Calculated properties

[r²SCAN] Gd2O2Te (I4/mmm): mean atomic volume = 20 Å^3/atom; vs experiment: volume = 19.67 Å³/atom (diffraction)